Computed values

Zr4O2SbS (P-6m2) by SevenNet-0 (machine-learned potential) => formation enthalpy -1.57 eV atom⁻¹
SrZnSeO5 (C2/c) by HSE06 hybrid DFT => formation enthalpy -1.43 eV atom⁻¹
IrV3Zr2 (R-3m) by MS-PBEl => formation enthalpy -0.47 eV atom⁻¹
La2SrO2F4 (I4/mmm) by BLYP => formation enthalpy -3.92 eV atom⁻¹
NbHf2ScO8 (I-4) by HSE06 hybrid DFT => formation enthalpy -3.38 eV atom⁻¹
BeMg3S4 (R-3m) by optPBE-vdW => formation enthalpy -1.36 eV atom⁻¹
RbCs2SbF6 (Fm-3m) by PET-MAD-S 1.6 (machine-learned potential) => formation enthalpy -2.80 eV atom⁻¹
BeCdSn2SbAs3 (Cm) by GGA-PBEsol => formation enthalpy -0.07 eV atom⁻¹
LaYSc2Ge2O10 (C2) by r2SCAN+D3(BJ)-ATM (remark: doubtful: it includes the strain energy of another functional's geometry) => formation enthalpy -3.15 eV atom⁻¹
ordered SnS1.5Se0.5 (Imm2) by optB88-vdW (remark: doubtful: it includes the strain energy of another functional's geometry) => formation enthalpy -0.47 eV atom⁻¹
ordered In0.8Al0.2Bi (I-4) by GGA-PBEsol => formation enthalpy 0.06 eV atom⁻¹
In2Au3As5 (R3m) by AM05 (remark: doubtful: it includes the strain energy of another functional's geometry) => formation enthalpy 0.13 eV atom⁻¹
ZrNbCGe (P-6m2) by HSE06 hybrid DFT => formation enthalpy -0.79 eV atom⁻¹
Mg2SiO4 (Cmc21) by SCAN+rVV10 => formation enthalpy -3.01 eV atom⁻¹; vs experiment: Mg2SiO4 (Pnma): formation enthalpy -3.223 eV/atom (298 K, Kubaschewski's thermochemical tables)
AgInSnSe4 (I-4) by optB88-vdW (remark: doubtful: it includes the strain energy of another functional's geometry) => formation enthalpy -0.36 eV atom⁻¹
Ag5Sc (P4/mmm) by r2SCAN meta-GGA => formation enthalpy -0.10 eV atom⁻¹
MgBaSe2O6 (R-3) by HSE06 hybrid DFT => formation enthalpy -1.78 eV atom⁻¹
PtLaSbO6 (P312) by HSE06 hybrid DFT => formation enthalpy -1.88 eV atom⁻¹
PtTiS4 (P-3m1) by rVV10 => formation enthalpy -0.94 eV atom⁻¹
HfPtS3Se (Cm) by r2SCAN+rVV10 => formation enthalpy -1.05 eV atom⁻¹
BeZnPb2P2As2 (P1) by GGA-PBEsol => formation enthalpy 0.01 eV atom⁻¹
Sn2ZrTe6 (C2/m) by rVV10 => formation enthalpy -0.32 eV atom⁻¹
TlCdPSe (R3m) by GAM => formation enthalpy -0.06 eV atom⁻¹
AlNiAgTi (F-43m) by GGA-PBEsol => formation enthalpy -0.31 eV atom⁻¹